We ran DFT (PBEsol) on Re5Ga (Cmmm, no. 65) and found that its atomic volume is 14.5 A^3/atom.

Experimentally, unstrained ZnIn2Se4 (I-4) has a volume of 26.60 Å³/atom (diffraction). When ZnIn2Se4 (P-42m, no. 111) (-1% (001) biaxial strain) is calculated with optB88-vdW+U, the atomic volume is 27.4 A^3/atom.

We ran PET-OMAD-S (machine-learned potential) on Pb7S2Se3Te2 (R3m, no. 160) and found that its atomic volume is 37.3 A^3/atom.

When Ga3BP4 (R3m) (at 10 GPa) is calculated with GFN1-xTB (tight binding), the atomic volume is 18.1 A^3/atom.

Experimentally, AuCu (P4/mmm) has a volume of 14.39 Å³/atom (diffraction). We ran rSCAN on AuCu (Pm-3m) and found that its atomic volume is 14.7 A^3/atom.

When MgZn2SSe2 (Cmc2_1, no. 36) is calculated with PET-OMat-S+D3(BJ) (machine-learned potential), the atomic volume is 22.6 A^3/atom.

When Sc3GeSe2 (Immm, no. 71) is calculated with rSCAN, the atomic volume is 20.6 A^3/atom.

We ran DFT (PBEsol) on Sn2GeSi (Pmm2) and found that its atomic volume is 27.6 A^3/atom.

When TiAg3S4 (P-43m, no. 215) is calculated with mBEEF, the atomic volume is 27.7 A^3/atom.

When Mg2SSe (P-4m2) is calculated with DFT-LDA, the atomic volume is 23.6 A^3/atom.

We ran r2SCAN+rVV10 on K2TaBiO6 (Fm-3m, no. 225) and found that its atomic volume is 13.4 A^3/atom.

When KCdBiCl6 (P312) is calculated with HSE06 hybrid DFT, the atomic volume is 32.4 A^3/atom.

When KIn2TaSe4 (I-42m, no. 121) is calculated with N12, the atomic volume is 30.5 A^3/atom.

Experiment gives unstrained ZrSe3 (P21/m) a volume of 23.89 Å³/atom (diffraction). When ZrSe3 (P2_1/m, no. 11) (+1% uniaxial deformation along [010]) is calculated with rVV10, the atomic volume is 24.9 A^3/atom.

In experiments on SiO2 (P3221), the volume is 12.55 Å³/atom (diffraction). We ran r2SCAN+D3(BJ) on SiO2 (I-4) and found that its atomic volume is 15.5 A^3/atom.

We ran rVV10 on TiPt2Se5Te (Cm, no. 8) (1.5 GPa) and found that its atomic volume is 23.2 A^3/atom.

When PtCu3 (C2/m, no. 12) is calculated with N12, the atomic volume is 12.6 A^3/atom.

We ran DFT-LDA on GeBiTe3 (P-31m, no. 162) and found that its atomic volume is 31.7 A^3/atom.

We ran HSE06 hybrid DFT on Pb3S2Se (C2/c) (-2.4% biaxial strain in the (001) plane) and found that its atomic volume is 26.8 A^3/atom.

When InGaAl4N3P3 (Cm, no. 8) is calculated with DFT (PBEsol), the atomic volume is 15.7 A^3/atom.

We ran HSE06 hybrid DFT on BaRh (P6_3/mmc, no. 194) and found that its atomic volume is 30.1 A^3/atom.

We ran r2SCAN+rVV10+SOC on TeSe3O8 (Ama2, no. 40) and found that its atomic volume is 14.9 A^3/atom.

When In4AlGaP2As4 (Cm) (+1.5% biaxial strain in the (001) plane) is calculated with r2SCAN meta-GGA, the atomic volume is 26.2 A^3/atom.

We ran r2SCAN meta-GGA on Ga5N2As3 (Imm2, no. 44) and found that its atomic volume is 17.5 A^3/atom.

We ran MACE-MPA-0 (machine-learned potential) on eta-Ti3N2 (R-3m) and found that its atomic volume is 11.2 A^3/atom.

When Sc4Te5Se (C2) is calculated with OFR2, the atomic volume is 28.6 A^3/atom.

When ordered Cd0.75Hg0.25O (Pm-3m, no. 221) is calculated with PET-OMAD-S (machine-learned potential), the atomic volume is 13.3 A^3/atom.

When CsLiZnS2 (I-4m2, no. 119) is calculated with DFT (PBEsol), the atomic volume is 22.2 A^3/atom.

We ran HSE06 hybrid DFT on NaFeS3 (R-3, no. 148) and found that its atomic volume is 19.0 A^3/atom.

We ran PET-OMat-S (machine-learned potential) on MnCo2Ge (Fm-3m, no. 225) (10 GPa) and found that its atomic volume is 11.3 A^3/atom.

We ran DFT (PBEsol) on LiCaAs (P6_3/mmc, no. 194) and found that its atomic volume is 20.1 A^3/atom.

We ran DFT-LDA on CaY2AlO (P4/mmm) and found that its atomic volume is 20.1 A^3/atom.